crystal  space group  case  method  remark  result  experimental value
HfVSe4  P2/m  sheet, 1 layer  PBE+D3(BJ)  -  work function 5.36 eV  -
As2 Ca1 Cd2  P-3m1, #164  (11-20)-oriented surface, 8.7 Å film  DFT-r2SCAN  -  electron affinity 3.56 eV  -
In3GaSb2P2  Cmm2  -  DFT-PBEsol  -  density 5.286 g/cm³; mean distance to the nearest neighbour 2.543 Å; lattice constant a 8.558 Å; lattice constant b 8.643 Å; lattice constant c 6.113 Å; mean distance from P to its 4 nearest neighbours 2.551 Å  -
Sb2Te3  -  Bi substituting for Te (6-fold site) in a sheet, under -0.5% of biaxial strain in its plane, 8.33% Bi  DFT (LDA)  -  work function 4.93 eV  -
rock-salt ZrN  Fm-3m  (110) surface, 6.5 Å film  DFT-PBEsol  -  work function 3.06 eV  ZrN (Fm-3m): work function = 3.9 eV
chalcopyrite silver gallium sulfide  -  (110)-oriented surface, 8.2 Å film  PBE0@PBE  -  calculated band gap 3.38 eV  bulk AgGaS2 (I-42d): band gap = 2.7 eV (300 K, thermal gap)
CsCl-type CoTi  -  (110)-oriented surface, 8.4 Å film  vdW-DF2  doubtful: it includes the strain energy of another functional's geometry  surface energy 1.71 J/m2  -
Hf2ZrS2Se4  Cm  As substituting for S, 1 in 6  rVV10  doubtful  net spin moment of the cell 0.189 μB; largest spin moment on one atom 0.031 μB  -
Bh CoPt  P-6m2, #187  -  DFT-PBEsol  -  density of states within about 0.2 eV of the Fermi level 0.971 states/eV per atom; mean Fermi velocity 3.762 10⁵ m/s; spin polarisation near the Fermi level -62.38 %; largest spin moment on one atom 1.928 μB  CoPt (P4/mmm): ordered moment = 1.7 μB (for Co, on a powder)
Li2PdO2  Immm  -  DFT-r2SCAN  -  calculated smallest direct gap 2.188 eV  -
Hf1 Mg4 N4  P-43m, #215  point defect O_N, 1 in 16  DFT-PBEsol  -  lattice constant a 4.894 Å; mean distance from the doped site to its 5 nearest neighbours 2.157 Å; change in volume per atom 0.576 %  -
C2 Hf3 N3 Si1 Zr3  Cm, #8  (010)-oriented surface, 10.0 Å film  DFT-PBEsol  -  work function 3.02 eV  -
B3 aluminum arsenide  -  -  rev-vdW-DF2  -  volume 23.5 Å³/atom  volume = 22.67 Å³/atom (diffraction)
Al2 As3 Ga4 P3  Cm, #8  -  DFT (LDA)  -  electron effective mass 0.11 m_e  -
As1 Ga1 In1 P1  R3m, #160  neutral point defect V_In, 28-atom cell, from the pure elements  PET-OMat-S (machine-learned potential)  -  formation energy 2.42 eV  -
Ga2NP  P3m1  (11-20) surface, 7.0 Å film  PET-MAD-S 1.6 (machine-learned potential)  -  surface energy 0.45 J/m2  -